Calculated properties

Task: estimate the r2SCAN+U result for Mn₂SbO₂(AsO₄) in Pnma.
Answer: net magnetic moment 0.00 μB/atom

Q: What does r²SCAN give for CdSb₂O₅ in Pbca?
A: The volume is 13.6 Å³/atom.

Q: What does a photovoltaic cell's simulation (drift-diffusion, with HSE06's gap and AMSET on r2SCAN's bands) give for orthorhombic YF₃?
A: The cell efficiency under the laser at 638 nm is 0.00 %.

Task: estimate the r²SCAN result for the Fe₈Pt (103) surface in I4/mmm.
Answer: surface energy 2.33 J/m2

Task: estimate the r²SCAN result for Nb2MnCo3 in P63/mmc.
Answer: density 8.75 g/cm³, energy above competing phases 119 meV/atom, cohesive energy 5.12 eV/atom and states at Fermi level 1.21 per eV per atom

Task: estimate the r2SCAN+rVV10 result for Sr₂PdO₃ in Immm.
Answer: volume 14.9 Å³/atom
As measured, it has a volume of 15.05 Å³/atom (diffraction).

Task: estimate the r²SCAN result for YSc2O4 in Cmcm.
Answer: formation energy -3.65 eV/atom

Q: What does r2SCAN+rVV10 give for Rb₂Cd₃SnAs₄ in Cm?
A: The formation energy is -0.41 eV/atom.

Q: What does PBEsol+DMFT at 600 K with a fixed double counting, paramagnetic give for Y₆Ni₂Rh in Immm?
A: The paramagnet's gap by DMFT is 0.0 eV, the mass enhancement by DMFT is 1.04, the electronic heat capacity coefficient γ by DMFT, per formula unit is 20.2 mJ/(mol K²), the largest instantaneous local moment along one axis by DMFT is 1.21 μB and the paramagnet's largest lasting local moment along one axis by DMFT is 0.06 μB.

Task: estimate the the RPA on the bulk modulus (on r2SCAN's orbitals) result for ZrInSn in Cmcm.
Answer: bulk modulus by the RPA 93.3 GPa

Task: estimate the HSE06 result for La₃Ga₃Al₂SnO₁₄ in P321.
Answer: calculated band gap 5.54 eV

Task: estimate the r²SCAN result for Ru2O5 in C2/c.
Answer: largest atomic moment 0.96 μB, magnetisation 0.00 T, size of the spin polarisation at Fermi level 0.00 % and lead of parallel spins over the best other order -105 meV per magnetic atom